When SnGe2 (C2221) is calculated with HSE, the computed band gap is 0.46 eV.
In the lab, GaTe (P63/mmc) shows a smallest direct gap of 1.45 eV (film, optical transmission). When h-gallium telluride (external pressure of 4 GPa) is calculated with HSE06+D3(BJ), the computed band gap is 0.44 eV.
We ran GLLB-SC on Na2ZnBr4 (Cmmm) and found that its me* is 0.50 m₀.
We ran HISS on lanthanum hexaboride (P4/mmm) (constrained to the PuB6 lattice) and found that its computed band gap is 0.00 eV.
We ran r²SCAN on Ca4TiSiO8 (Cmmm) and found that its average volume per atom is 11.5 A^3/atom.
When SrPd2In (Pmma) (+2% biaxial strain parallel to (001), zero out-of-plane strain) is calculated with GGA-PBEsol, the computed band gap is 0.00 eV.
We ran SCAN on SrMgYTaO6 (F-43m) and found that its mh* (harmonic average over directions) is 1.157 m₀.
We ran r²SCAN on Co5Ni3Ru2 (Amm2) and found that its net magnetization is 1.20 μB/atom.